Calculated properties

MACE-MPA-0 (machine-learned potential) run on chalcopyrite silver aluminum selenide finished: volume = 25 Å³/atom; vs measured: volume 23.83 Å³/atom (diffraction)
DFT (r2SCAN) run on AuCs2As (Cmcm, no. 63), biaxial ε_∥ = +0.75%, (001) plane finished: longest distance from Au to its first shell of neighbours = 2.504 Å, strain normal to the (001) plane = -0.770 %
LAK run on CsKTeBr4I2 (I-4m2) finished: hole mass (harmonic mean over directions) = 0.955 m_e
DFT (LDA) run on Al3InN4 (P3m1, no. 156), biaxial ε_∥ = +1.6%, (0001) plane finished: energy relative to the unstrained cell = 6.698 meV/atom, mean in-plane stress, positive in tension = 5.839 GPa
DFT (r2SCAN) run on BiSrBaI (R3m, no. 160) finished: hole mass (harmonic mean over directions) = 0.544 m_e
DFT-PBEsol run on Sn7C (Pmm2, no. 25), uniaxial strain ε = -0.75% along [001] finished: volume = 29 Å³/atom
r2SCAN+SOC run on NbVC2 (P-6m2, no. 187), at the lattice parameters of TaNbC2 finished: calculated band gap = 0.0 eV
DFT-PBEsol run on CuPdSrGe2 (I-4m2, no. 119), at 4 gigapascals (remark: without LO-TO splitting) finished: top optical phonon = 230 cm-1
r2SCAN+D3(BJ) run on AlTe (R-3m) finished: calculated band gap = 1.3 eV
GW (G0W0 from PBE) run on ilmenite cadmium metastannate, uniaxial strain ε = -1.5% along [11-20] finished: calculated band gap = 2.3 eV; vs measured: unstrained CdSnO3 (ilmenite, R-3): band gap 3.07 eV
rVV10 run on SnHfS4 (C2/c, no. 15) (remark: without LO-TO splitting) finished: top optical phonon = 319 cm-1
DFT (r2SCAN) run on NiAuFe (I4mm, no. 107) finished: lowest optical phonon at the zone centre (negative if imaginary) = 104.3 cm⁻¹
rVV10 run on Bi4TeSe5 (Cm) finished: lowest optical phonon at the zone centre (negative if imaginary) = 37.30 cm⁻¹
PET-OMAD-S (machine-learned potential) run on Ta2SiGe (P2/m, no. 10) (remark: without LO-TO splitting) finished: top optical phonon = 383 cm-1
hybrid DFT (HSE06) run on Zn3PbSe4 (P-43m, no. 215), at the lattice parameters of PbZn3S4 finished: mean distance to the nearest neighbour = 2.444 Å, mean distance from the Se site to its 3 nearest neighbours = 2.399 Å
hybrid DFT (HSE06) run on Sr2AuO2F (R-3m) finished: calculated band gap = 3.8 eV